Calculated properties

HfTiZnGa (I-4m2) by PET-OMAD-S (machine-learned potential) → shear modulus (VRH average) 53.13 GPa, isotropic Young's modulus in the Voigt–Reuss–Hill (VRH) scheme 138.2 GPa, C11 182.5 GPa, C12 62.42 GPa, C13 94.78 GPa, C33 171.9 GPa
tetragonal Ba₂InO₃Br (1 0 0) (P4/nmm), 10.6 Å film by r²SCAN+D3(BJ)+SOC → valence band maximum below the vacuum level 4.86 eV
Ti3C2N (Immm) by HSE (remark: doubtful: it includes the strain energy of another functional's geometry) → ΔE_f -1.35 eV/atom
Ti4P3 (I-43d) by v2-sregTM → electronic DOS in a window of about ±0.4 eV centered on the Fermi energy 0.689 states/eV per atom
famatinite-type Cu₃AsSe₄, Co on the As site (Co_As), 1 in 4 by TM (remark: doubtful: it includes the strain energy of another functional's geometry) → substitution energy 0.00 eV
hexagonal KLiSO₄, P on the O site (P_O) (2-fold site), 1 in 24 by HSE → calculated max. energy gap near E_F 3.335 eV, calculated energy gap between occupied and unoccupied states 1.252 eV, total magnetic moment per cell 1 μB, largest local magnetic moment (spin contribution) 0.364 μB
rhombohedral Ga₃AlN₃P (R3m), O on the N site (O_N), 1 in 12 by r²SCAN (remark: doubtful) → substitution energy -2.36 eV
cubic PtN₂ (Pa-3), Cr on the Pt site (Cr_Pt), 1 in 8 by GGA-PBEsol → substitution energy -0.51 eV
cubic ordered Mg₀.₂₅Hg₀.₇₅S (P-43m), Cl on the S site (Cl_S), 1 in 32 by PET-OMat-S (machine-learned potential) → substitution energy -1.17 eV
orthorhombic ordered Hf₀.₅Ti₀.₅W₇ (Cmmm) by r²SCAN+SOC → electronic DOS in a window of about ±0.4 eV centered on the Fermi energy 0.446 states/eV per atom
orthorhombic In₃Ga₃P₄As₂ (Pmm2), neutral In-site vacancy (V_In) (next to 4 P), 24-atom cell by r²SCAN → average outward relaxation of the first-neighbor shell around the defect -0.078 angstrom, maximum atomic displacement in the host lattice 0.095 angstrom
tetragonal DyCo₂Si₂ (I4/mmm) by SevenNet-l3i5 (machine-learned potential) → mean atomic volume 14.7 Å³ per atom; vs experiment: volume = 15.10 Å³/atom (diffraction)